Q: What does DFT-r2SCAN give for Tb₅Zn₄Tl in P4/mmm, no. 123?
A: The shear modulus is 36 GPa and the modulus of elasticity in tension is 90 GPa.

Q: What does DFT-r2SCAN give for Sc₅ZrCo₄ in P4/mmm, no. 123?
A: The shear modulus is 54 GPa and the modulus of elasticity in tension is 135 GPa.

Q: What does DFT-r2SCAN give for MnSn in P6/mmm, no. 191?
A: The volume per atom is 20.1 Å³ per atom.

Q: What does r2SCANh give for YBi₁₆Sc₁₅O₄₈ in R3, no. 146?
A: The bandgap calculated with spin–orbit coupling (SOC) is 3.89 eV, the density ρ is 7.26 g cm⁻³ and the E_hull (compound itself excluded from the hull) is 38 meV atom⁻¹.

Task: estimate the DFT-r2SCAN result for Mn₃AlC in Pm3̄m, no. 221.
Answer: shear modulus 79 GPa and modulus of elasticity in tension 193 GPa

Task: estimate the DFT-r2SCAN result for Ni₅RhIn₃PbSn₂ in Pmm2, no. 25.
Answer: calculated band gap 0.00 eV

Q: What does DFT-r2SCAN give for a neutral vacancy on the Pt sublattice in PtAsS in P2₁3, no. 198 (at the Pt-rich extreme)?
A: The formation enthalpy is 0.90 eV.

Task: estimate the DFT-r2SCAN result for Co₄Ga₃Ge(110) surface in Im3̄m, no. 229 (slab: large).
Answer: H adsorption energy (r2SCAN) -0.39 eV, S adsorption energy (r2SCAN) -1.54 eV and difference in adsorption energies (H minus S) at the r²SCAN level 1.15 eV

Q: What does r2SCAN+rVV10 give for SnTe in Pnma, no. 62?
A: The density ρ is 6.31 g cm⁻³, the E_hull (compound itself excluded from the hull) is 14 meV atom⁻¹ and the E_coh is 3.22 eV atom⁻¹.
Experimentally, SnTe (Fm-3m) has a cohesive energy of 568 kJ/mol (heats of formation). Experimentally, SnTe (rock salt, Fm-3m) has a density of 6.4 g/cm³ (300 K).

Q: What does DFT-r2SCAN give for Y₂MgTe₄ in Fd3̄m, no. 227?
A: The compression modulus is 43 GPa.

Task: estimate the r2SCAN for the defects, against the other code's G0W0 band edges result for InVO4 in Cmcm.
Answer: p-type doping limit above the G0W0 VBM 1.83 eV and n-type doping limit below the G0W0 CBM 0.39 eV

Q: What does G₀W₀@r2SCAN, before the exciton give for Ag2CdSiSe3S in Cm?
A: The calculated G₀W₀ quasiparticle gap (excitonic effects neglected) is 1.66 eV.

Task: estimate the DFT-r2SCAN result for Pu₂Hg₃Bi₃ in P4̄m2, no. 115.
Answer: calculated band gap 0.00 eV

Task: estimate the DFT-r2SCAN result for La₇Co₂In₃ in Cmmm, no. 65.
Answer: shear modulus 21 GPa and modulus of elasticity in tension 55 GPa

Task: estimate the DFT-r2SCAN result for Cu₂BeSnS₄(110) surface in I4̄, no. 82 (remark: may be polar).
Answer: surface energy σ 0.61 J m⁻²

Task: estimate the HSE06+D3 result for Sr₂CdAs₂ in Cmc2₁, no. 36.
Answer: calculated Eg^dir 1.40 eV, bandgap calculated with spin–orbit coupling (SOC) 1.33 eV, density ρ 5.34 g cm⁻³ and E_hull (compound itself excluded from the hull) -57 meV atom⁻¹

Task: estimate the r2SCAN+rVV10 result for InAl₂Sb₃ in Cc, no. 9.
Answer: volume per atom 30.8 Å³ per atom

Task: estimate the r2SCAN+rVV10 result for BiInO3 in Pna21.
Answer: electron effective mass 1.18 m_0

Q: What does DFT-r2SCAN give for C49 HfSi2 in Cmcm?
A: The shear modulus is 102 GPa and the modulus of elasticity in tension is 245 GPa.

Task: estimate the r2SCAN+rVV10 result for AuInI4 in C2/c.
Answer: ΔEf -0.36 eV atom⁻¹

Q: What does DFT-HSE06 give for CuZnGaTe₃ in Cm, no. 8?
A: The calculated Eg^dir is 1.10 eV, the bandgap calculated with spin–orbit coupling (SOC) is 0.93 eV, the density ρ is 5.72 g cm⁻³ and the E_hull (compound itself excluded from the hull) is 13 meV atom⁻¹.

Q: What does DFT-r2SCAN give for a neutral Ge vacancy in SrGeO3 in Pm-3m (remark: unsure)?
A: The vacancy-induced change in total magnetic moment is 0.00 μ_B.

Task: estimate the RPBE result for Sc₃Pd₄(145̄0) surface in R3̄, no. 148 (remark: on (14−50), C next to Pd, O to Sc, at a higher saddle than the lowest, with the bond at 1.64 Å).
Answer: RPBE transition-state energy for CO₂ dissociation -0.97 eV

Task: estimate the DFT-PBEsol result for Cr3Si-type Mo₃Si.
Answer: ΔEf -0.37 eV atom⁻¹
Measurements on it find a formation enthalpy of -125 kJ/mol, or -0.324 eV per atom (give or take 0.016, at 298 K, by combustion calorimetry).